{"compound": "LiZrIrSn", "space_group": "P42/mmc", "method": "DFT (r2SCAN)", "electronic density of states near the Fermi level (within about 0.4 eV) [states/eV per atom]": 0.399, "relative energy E_rel (reference: F-43m ordering) [meV atom⁻¹]": 305.8}
{"compound": "Mg2O3Ta", "space_group": "#71", "system": "lattice parameters set to Mg2VO3 values", "method": "vdW-DF-C09", "remark": "doubtful: a missing or small moment may come from starting with too little spin, or none", "electronic density of states near the Fermi level (within about 0.4 eV) [states/eV per atom]": 0.310}
{"compound": "Co3Nb4Ni3Ti2", "space_group": "#6", "method": "DFT (r2SCAN)", "electronic density of states near the Fermi level (within about 0.4 eV) [states/eV per atom]": 1.175}
{"compound": "Co3SiU2", "space_group": "#194", "method": "hybrid DFT (HSE06)", "electronic density of states near the Fermi level (within about 0.4 eV) [states/eV per atom]": 0.418, "spin polarisation near the Fermi level [%]": 11.71, "largest single-site spin moment (m_max) [μB]": 0.810}
{"compound": "FeMnNi2", "space_group": "#47", "method": "DFT-PBEsol", "remark": "doubtful", "electronic density of states near the Fermi level (within about 0.4 eV) [states/eV per atom]": 0.921, "spin polarisation near the Fermi level [%]": -5.09, "largest single-site spin moment (m_max) [μB]": 2.759}
{"compound": "ferberite (FeO4W)", "space_group": "#13", "method": "r2SCAN+SOC", "electronic density of states near the Fermi level (within about 0.4 eV) [states/eV per atom]": 0.413, "largest single-site spin moment (m_max) [μB]": 3.711, "maximum absolute site-resolved orbital moment m_orb [μB]": 0.073, "experiment": "ordered moment = 4.75 μB (for Fe, 30 K, neutron powder diffraction)"}
{"compound": "C5STi6", "space_group": "#12", "system": "at 3 gigapascals", "method": "OFR2", "electronic density of states near the Fermi level (within about 0.4 eV) [states/eV per atom]": 0.299}
{"compound": "ordered Ta1.5Nb0.5Ru", "space_group": "#2", "method": "hybrid DFT (HSE06)", "remark": "doubtful: the cells may differ in a second way, such as a distortion that only some of them made, so their differences needn't come from the stated change", "electronic density of states near the Fermi level (within about 0.4 eV) [states/eV per atom]": 0.545}
{"compound": "Ti2CoIrGe2", "space_group": "Pmc21", "method": "mBEEF", "electronic density of states near the Fermi level (within about 0.4 eV) [states/eV per atom]": 0.688}
{"compound": "Al9NiRu2Ta4", "space_group": "#99", "system": "(001) plane strained biaxially by -4.5%, remaining dimensions unchanged", "method": "hybrid DFT (HSE06)", "electronic density of states near the Fermi level (within about 0.4 eV) [states/eV per atom]": 0.452, "strain energy E_s [meV atom⁻¹]": 80.26, "average in-plane normal stress (+ tensile, − compressive) [GPa]": -20.91}
{"compound": "Al6NbW", "space_group": "#65", "method": "DFT (LDA)", "electronic density of states near the Fermi level (within about 0.4 eV) [states/eV per atom]": 0.357}
{"compound": "B2Mn", "space_group": "#191", "system": "+2.4% uniaxial deformation along [0001]", "method": "mTASK", "electronic density of states near the Fermi level (within about 0.4 eV) [states/eV per atom]": 0.089, "largest single-site spin moment (m_max) [μB]": 3.364, "experiment": "unstrained B2Mn (P6/mmm): ordered moment = 2.6 μB (for Mn, 77 K)"}
{"compound": "CoFeMnPt", "space_group": "#44", "system": "-3.6% uniaxial deformation along [100]", "method": "hybrid DFT (HSE06)", "remark": "doubtful: it relaxed to a cell whose proportions differ from the given one's by over 8%", "electronic density of states near the Fermi level (within about 0.4 eV) [states/eV per atom]": 0.347, "largest single-site spin moment (m_max) [μB]": 4.250, "σ_uniaxial (tensile > 0) [GPa]": -5.463}
{"compound": "As4Br2O6Sr", "space_group": "#139", "method": "DFT (LDA)", "electronic density of states near the Fermi level (within about 0.4 eV) [states/eV per atom]": 0.105}
{"compound": "Au6Mn5", "space_group": "Immm", "method": "DFT-PBEsol", "electronic density of states near the Fermi level (within about 0.4 eV) [states/eV per atom]": 0.560, "spin polarisation near the Fermi level [%]": 1.56, "largest single-site spin moment (m_max) [μB]": 3.744}
{"compound": "Fe3S2Sn", "space_group": "#194", "method": "r2SCAN+rVV10", "electronic density of states near the Fermi level (within about 0.4 eV) [states/eV per atom]": 0.653, "spin polarisation near the Fermi level [%]": -67.33, "largest single-site spin moment (m_max) [μB]": 3.183, "orbital magnetic moment of the most magnetic element [μB]": 0.061}